DFT results

monoclinic Hg4Zn2SeS2Te3 (Pm, #6) | PBEsol | ΔEf -0.25 eV/atom
hexagonal VWSi (P-62m, #189) | r2SCAN | ΔEf -0.28 eV/atom
orthorhombic ordered ZnS0.4Se0.2Te0.4 (Imm2, #44) | PBE | ΔEf -0.61 eV/atom
rhombohedral ordered Mg0.5Hg0.5SiO3 (R3, #146) | PBEsol | ΔEf -2.26 eV/atom
rhombohedral BiInSe3 (R3m, #160) | PET-OMAD-S+D3(BJ) (machine-learned potential) | ΔEf -0.43 eV/atom
monoclinic NbMoSe4 (Cm, #8) | MACE-MPA-0 (machine-learned potential) (remark: doubtful: it includes the strain energy of another functional's geometry) | ΔEf -0.73 eV/atom
orthorhombic platinum silicide (Pnma, #62) | PBEsol | ΔEf -0.71 eV/atom [experiment: formation enthalpy -120 kJ/mol (298.15 K)]
cubic Mg3Sb2 (magnesium antimonide) (Pn-3m, #224) | SCAN | ΔEf -0.30 eV/atom [experiment: Mg3Sb2 (P-3m1): formation enthalpy -300.1 kJ/mol]
orthorhombic TaTiZnSi (Fmmm, #69) | AM05 | ΔEf -0.35 eV/atom
orthorhombic MnCoB4 (Pmm2, #25) | PBEsol | ΔEf -0.31 eV/atom
orthorhombic Zr3C2N (Immm, #71) | PBE | ΔEf -1.25 eV/atom
IrRhZnGe (F-43m) | PBE | ΔEf -0.33 eV/atom